Experiment gives NbN (hexagonal epsilon-NbN, P63/mmc) a bulk modulus of 360 GPa (powder, synchrotron XRD in diamond-anvil cell). PET-MAD-S 1.6 (machine-learned potential) predicts that niobium nitride (NbN) (space group #109) has a bulk modulus of 298 GPa.
DFT-PBEsol gives Hf3ZrO8 (space group P-4m2) a density of 9.537 g/cm³, a mean distance to the nearest neighbour of 2.068 Å, a lattice constant a of 3.570 Å, a lattice constant c of 10.31 Å and a mean distance from the Zr site to its 4 nearest neighbours of 2.073 Å.